Computed values

At the GGA-PBEsol level, As1 O3 Ru1 in R3m shows an atomic volume of 12.8 Å^3/atom.

According to GGA-PBE, As1 B1 Ni3 in Cmcm has a formation enthalpy of -0.11 eV atom⁻¹.

According to r²SCAN, a 2D sheet of F12 Mn1 Sb2 (-0.75% uniaxial strain in its plane, at right angles to a shortest lattice vector) has a transverse in-plane strain ε_trans of 0.265 %.

At the r²SCAN level, Cd1 Mg2 O5 Zn2 in R3m (+1.5% uniaxial strain along [0001]) shows a lattice constant a of 3.263 Å, a c lattice constant of 41.42 Å, a ρ_calc of 4.849 g/cm^3, a mean nearest-neighbour (NN) spacing of 1.990 Å, a minimum distance from O to its nearest neighbors of 1.952 Å and a d_max from O to its first coordination shell of 2.221 Å.

According to GGA-PBE, O4 Si1 Sn1 in C2221 has a d_max from Si to its first coordination shell of 1.643 Å.

At the PBE+U level, Na2VGe3O9 in P63/m shows an atomic volume of 13.7 Å^3/atom.

At the PET-OMat-S (machine-learned potential) level, Bi1 Cu1 In1 in I4mm (remark: doubtful: it includes the strain energy of another functional's geometry) shows a formation enthalpy of 0.17 eV atom⁻¹.

At the HSE06@PBE level, Cs1 Li1 O6 Ta2 in Amm2 (on the lattice of RbLiTa2O6) shows a calculated energy band gap of 4.27 eV.

Experimentally, HfO2 (Fm-3m) has a volume of 11.15 Å³/atom (diffraction). According to BLYP, cubic hafnium(IV) oxide has an atomic volume of 11.3 Å^3/atom.

According to AM05, Hg5 S1 Te4 in I4/mmm has a DOS near EF (about ±0.2 eV) of 0.485 states/eV per atom, a Voigt–Reuss–Hill shear modulus of 25.98 GPa, a Hill-averaged Young's modulus of 69.63 GPa, a C33 of 124.3 GPa, a C44 of 16.81 GPa and a S-wave velocity of the polycrystalline material of 1.601 km s⁻¹.

At the GGA-PBE level, Mg3 S4 Zn1 in R-3m (at 6 GPa) shows an atomic volume of 16.6 Å^3/atom.

At the DFT-LDA level, CoSi in P63/mmc shows a DOS near EF (about ±0.2 eV) of 0.841 states/eV per atom.